According to r²SCAN, a (111) surface slab of FeNi3 (t ≈ 8 Å, outermost Ni atoms replaced with Pt) (remark: doubtful) has a spin polarisation near the Fermi level of -48.75 %.
According to PET-OMat-S+D3(BJ) (machine-learned potential), a lead atom occupying a barium lattice site (site 1 of 2) in Ti2HfBa3O9 (space group Pmm2) (on 1 of 6 sublattice sites) has a substitution energy of 4.05 eV.
According to PBEsol+D3, the (100) surface plane of ordered AgAl0.5Ga0.5AsI (space group C2) (6.1 Å thick film) has an ionization potential of 4.74 eV.
When SnSSe (alloy, P-3m1) is measured, the band gap is 1.59 eV (nanostructure, diffuse reflectance). According to PBE+D3(BJ), SnSSe (space group P3m1) has a theoretical band gap of 0.59 eV.
At the PBEsol level, the (100) surface of LaFeSi (space group P4/nmm) (10.1 Å film) (remark: doubtful) shows a density of states within about 0.2 eV of the Fermi level of 1.221 states/eV per atom.
According to PBE, the (0001) surface of alpha-Ga2O3 (space group R-3c) (9.0 Å film) (remark: doubtful: it includes the strain energy of another functional's geometry) has a surface energy of 1.55 J/m².
According to optB88-vdW, FeRu (space group Fd-3m) (remark: not the ground state) has a theoretical band gap of 0.00 eV.
At the MACE-MPA-0+D3(BJ) (machine-learned potential) level, neutral interstitial lithium in AlGaInAs3 (space group Imm2) (30-site supercell, all Δμ = 0 relative to the elemental phases) shows a defect formation energy of -0.53 eV.
According to PBE+D3(BJ), a neutral tungsten vacancy defect (next to 6 S) in ordered WS1.5Se0.5 (space group R3m) (24-site supercell, all Δμ = 0 relative to the elemental phases) has a defect formation energy of 6.36 eV.
At the PBEsol level, neutral interstitial hydrogen in AlGaInN3 (space group P3m1) (24-site supercell, all Δμ = 0 relative to the elemental phases) shows a defect formation energy of 1.71 eV.
According to LDA, the (110) surface of HfSnS4 (space group Imma) (5.2 Å film) has a theoretical band gap of 0.98 eV.
At the PBE level, a neutral hafnium vacancy defect in ordered Hf0.75Ti0.25N (space group Pm-3m) (32-site supercell, all Δμ = 0 relative to the elemental phases) (remark: doubtful) shows a defect formation energy of 2.56 eV.
At the HSE03 level, a sheet of Sc2Ge2S5 (space group P-3m1) (2 layers) shows an electron affinity of 4.87 eV.
At the r²SCAN level, a gallium atom occupying an aluminum lattice site in AlRe3 (space group Cmcm) (on 1 of 6 sublattice sites) shows a substitution energy of 0.32 eV.
According to PBEsol, a chlorine atom occupying a fluorine lattice site (next to 3 F, 1 Lu, 3 O and 3 Y) in YLuO2F2 (space group R3m) (on 1 of 8 sublattice sites) has a theoretical widest gap near the Fermi level of 5.074 eV and a theoretical gap between filled and empty levels of 5.074 eV.
At the LDA level, a nanosheet of TiSSe (space group P63mc) (2-layer-thick film) (remark: doubtful) shows an ionization potential of 6.42 eV.
According to PBEsol, the (001) surface plane of rock-salt yttrium nitride (space group Fm-3m) (7.3 Å thick film) has an ionization potential of 3.22 eV.
Experiment gives bulk InSb (ZnS type, F-43m) a band gap of 0.17 eV (298 K). At the r²SCAN level, the (11-20) surface plane of wurtzite indium antimonide (7.0 Å thick film) shows a theoretical smallest direct gap of 1.334 eV.
At the PBE level, InScO3 (space group R3c) shows a volume of 12.5 Å³ per atom.
According to PW91, PbCd (space group P-6m2) has a density of states within about 0.2 eV of the Fermi level of 0.464 states/eV per atom.
At the r²SCAN level, a (100) surface slab of WNbSi4 (~8 Å thick ({001} of the parent tetragonal lattice)) shows a work function of 4.33 eV.
According to GW (G₀W₀@PBE), ordered Cs0.5Rb0.5Cl (space group P4/mmm) has a theoretical band gap of 7.55 eV.
According to MACE-MPA-0 (machine-learned potential), monoclinic aluminum niobate has a shear modulus (Hill average) of 71.64 GPa, a Young's modulus (Hill average) of 187.2 GPa, a Poisson's ratio (Hill average) of 0.307, a longitudinal speed of sound in a polycrystal of 7.886 km/s, a transverse speed of sound in a polycrystal of 4.163 km/s and an elastic Debye temperature of 600.0 K.
At the PBE level, a neutral aluminum vacancy defect in ordered Al0.2Sc0.8N (space group R-3m) (supercell size: 40 atoms) (remark: doubtful: the moment doesn't fit the electron count, so bands are partly filled on this k-mesh) shows a net spin moment of the cell of 1.593 μB and a largest spin moment on one atom of 0.195 μB.